Computed values

Q: What does PBEsol give for Li2Ni2B (P4/mbm)?
A: The volume is 10.8 Å³/atom.

Q: What does r2SCAN+rVV10 give for triclinic GdIn₁₀GaGe₆Te₃₆ (P1, No. 1)?
A: The bulk modulus is 15 GPa.

Q: What does r2SCAN give for Ti2Mn3Co (P63/mmc)?
A: The largest atomic moment is 3.09 μB, the magnetisation is 1.04 T and the size of the spin polarisation at Fermi level is 14 %.

Q: What does r2SCANh give for triclinic CaUHf₂₂O₂₄N₁₆ (P1, No. 1)?
A: The volume is 14.1 Å³/atom.

Q: What does HSE06 give for monoclinic Ir₉(NH₃)₂(AsS)₉ (P2₁, No. 4)?
A: The calculated least direct gap is 1.75 eV.

Q: What does r2SCAN+rVV10 give for hexagonal LaGd₃ (P6₃/mmc, No. 194)?
A: The calculated band gap is 0.00 eV.

Q: What does r2SCAN+rVV10 give for MgZnGa2Al2Te2Se6 (P2)?
A: The volume is 26.0 Å³/atom.

Q: What does r2SCAN give for the (0001) surface of hexagonal Ta₅Nb₄Cd₃P₆S₆ (P-62m, No. 189)?
A: The work function is 3.98 eV.

Task: estimate the r2SCAN result for monoclinic Sr₇CuIr₁₆O₄₈ (C2, No. 5).
Answer: net moment 0.01 μB/atom

Task: estimate the r2SCAN result for In4GeS4 (Pa-3).
Answer: calculated band gap 1.62 eV

Q: What does r2SCAN+rVV10 give for sulvanite-type copper tantalum selenide (P-43m, No. 215)?
A: The density is 6.46 g/cm³, the energy above competing phases is -70 meV/atom and the cohesive energy is 4.49 eV/atom.

Q: What does r2SCAN give for monoclinic Ni₈Cu₃Ga₄Sn₂Ge₂ (Pm, No. 6) (remark: +0.18 eV and +0.27 eV on other faces)?
A: The adsorption energy of CH3 by r2SCAN is 0.40 eV.

Q: What does PBEsol give for the (100) surface of orthorhombic Li₃Ta₈Ir₈Al₃Sn₅ (Pmm2, No. 25)?
A: The work function is 4.19 eV.

Q: What does r2SCAN give for monoclinic B₁₁C₁₂N₉ (Pm, No. 6)?
A: The net moment is 0.00 μB/atom.

Task: estimate the HSE06 result for triclinic CaMn₃GaAl₇Te₁₆ (P1, No. 1).
Answer: net moment 0.00 μB/atom

Q: What does r2SCAN give for Hf4C3N (Pm-3m)?
A: The bulk modulus is 257 GPa.

Task: estimate the HSE06 result for cubic Sb₄Si₃O₁₂ (I-43d, No. 220).
Answer: calculated band gap 5.38 eV

Q: What does r2SCAN, of the electrons alone, at long wavelengths give for monoclinic Ca₂DyNbO₆ (Pc, No. 7)?
A: The birefringence is 0.060 and the refractive index is 2.040.

Task: estimate the r2SCAN result for MoO3 (Pc).
Answer: shear modulus 30 GPa and Young's modulus 81 GPa

Q: What does r2SCAN+rVV10 give for tetragonal Rh₂Pd₆ZnIn₇ (P4/mmm, No. 123)?
A: The shear modulus is 39 GPa and the Young's modulus is 107 GPa.

Q: What does r2SCAN+rVV10 give for orthorhombic Ti₆S₇ (Imm2, No. 44)?
A: The energy of formation is -1.58 eV/atom.

Q: What does r2SCAN give for cubic ScPt₇ (Fm-3m, No. 225)?
A: The density is 18.83 g/cm³, the energy above competing phases is 26 meV/atom, the cohesive energy is 6.03 eV/atom and the states at Fermi level is 1.06 per eV per atom.

Task: estimate the r2SCAN result for hexagonal Ca₅Ir₃O₁₂ (P-62m, No. 189).
Answer: energy of formation -2.16 eV/atom

Q: What does rev-vdW-DF2 give for YCCl (C2/m)?
A: The volume is 19.7 Å³/atom.

Task: estimate the r2SCAN+rVV10 result for Cs2Sc9Te12 (P-31m).
Answer: bulk modulus 38 GPa

Task: estimate the r2SCAN+rVV10 result for Ba2O (P4/nmm).
Answer: volume 40.9 Å³/atom

Q: What does HSEsol give for orthorhombic Cs₁₅NaPd₈I₁₆Cl₃₂ (Imm2, No. 44)?
A: The density is 4.28 g/cm³ and the energy above competing phases is 12 meV/atom.

Task: estimate the an optimally tuned hybrid (PBE-based) result for cubic potassium tantalum oxide.
Answer: tuned share of exact exchange at short range 24.2 % and spread of the Wannier function that it's tuned on 1.22 Å²

Q: What does r2SCAN give for Hf3Nb2Sb3 (I4cm)?
A: The volume is 20.8 Å³/atom.

Task: estimate the r2SCAN+rVV10 result for a neutral Pb vacancy in KPb2BiSe2S2 (C2/m).
Answer: change of the net moment by a vacancy 0.00 μB

Q: What does r2SCAN+rVV10 give for Cs3TaTe4 (Pnma)?
A: The volume is 45.8 Å³/atom.

As measured, Bi(TeO3)I (P4/nmm) has a volume of 19.68 Å³/atom (293 K, diffraction).
Q: What does r2SCAN+D4 give for monoclinic Bi(TeO₃)I (P2₁/c, No. 14)?
A: The volume is 21.1 Å³/atom.